Simulation summary

Cs2NaMnH6 (space group P-3m1), +3% biaxial strain in the (0001) plane
functional: AM05
calculated E_gap: 0.00 eV

Fe₆BSi₂ (space group P6̄2m, #189)
functional: LDA
calculated E_gap: 0.00 eV

Mn₄FePtCo₄ (space group P4mm, #99)
functional: PBEsol+DMFT
calculated E_gap: 0.00 eV

CaGa₄O₇ (space group C2/c, #15), [100] axis strained by +2.4%, remaining dimensions unchanged
functional: HSE06
calculated E_gap: 4.34 eV

Sb₂S₃ (space group R3̄c, #167), P = 0.5 GPa
functional: TM
calculated E_gap: 1.16 eV
experiment: Sb2S3 (orthorhombic, Pnma) at ambient pressure: band gap = 1.7 eV (300 K)

K₂O (space group Pnma, #62)
functional: DD-r2SCANH
calculated E_gap: 5.13 eV

Ba₂PtNi₃ (space group R3̄m, #166), [0001] axis strained by +2%, remaining dimensions unchanged
functional: HSE06
calculated E_gap: 0.00 eV

rhombohedral Sb₂Te₃ (space group R3̄m, #166)
functional: evGW0@r2SCAN
calculated E_gap: 0.36 eV
experiment: band gap = 0.3 eV (rhombohedral)

Zr₆CrSb₂ (space group P6̄2m, #189), -1% uniaxial strain parallel to [11̄00]
functional: MVS
calculated E_gap: 0.00 eV

MgZn₂HgSe₄ (space group I4̄, #82)
functional: evGW0@r2SCAN
calculated E_gap: 2.18 eV

PdNi₂InSb (space group P3m1, #156), ε_biax = +2% in the (0001) plane
functional: LAK
calculated E_gap: 0.00 eV

PbCd3Se2S2 (space group P1), Cm order with 54% unlike pairs
functional: rev-vdW-DF2
calculated E_gap: 1.07 eV

HfZrTiTe₆ (space group Cm, #8), +2% uniaxial strain parallel to [010]
functional: HSE06+D3(BJ)
calculated E_gap: 0.00 eV

SbN₂F₅ (space group Immm, #71)
functional: evGW@r2SCAN
calculated E_gap: 10.81 eV

PdFeOTe (space group Pmmn, #59), spin spiral, turn angle 90°
functional: HSE06
calculated E_gap: 0.00 eV

n = 3 Ruddlesden–Popper Sr₄Ti₃O₁₀, strained +4.5% in shear between [110] and [001]
functional: HSE06
calculated E_gap: 3.30 eV
experiment: Sr4Ti3O10 (I4/mmm): band gap = 3.39 eV (film, 49.3 nm, in the basal plane, ellipsometry and reflectivity)

SrB2S4 (space group R-3), +3% biaxial strain in the (0001) plane
functional: rSCAN
calculated E_gap: 3.36 eV

Pb₅Se₄Te (space group P3m1, #156)
functional: PBEsol
calculated E_gap: 0.67 eV

Ni₂Cu (space group P3̄m1, #164), ε_biax = -1.5% in the (0001) plane
functional: revTPSS
calculated E_gap: 0.00 eV

Co₆Al₅Ga₃ (space group Pm, #6), Pm configuration, 75% heteroatomic pairs
functional: HSE06
calculated E_gap: 0.00 eV

PbMoF6 (space group P312)
functional: sX-LDA
calculated E_gap: 2.13 eV

FeC6Ge2N6 (space group P-3), on the lattice of FeC6Sn2N6
functional: HSE06
calculated E_gap: 5.11 eV

Ta₂Ir₅RuGe₄ (space group I4/mmm, #139), ε_biax = +2.4% in the (001) plane, all other strains zero
functional: r2SCAN+SOC
calculated E_gap: 0.00 eV

Hf₅ZrS₃ (space group R3, #146)
functional: HISS
calculated E_gap: 0.00 eV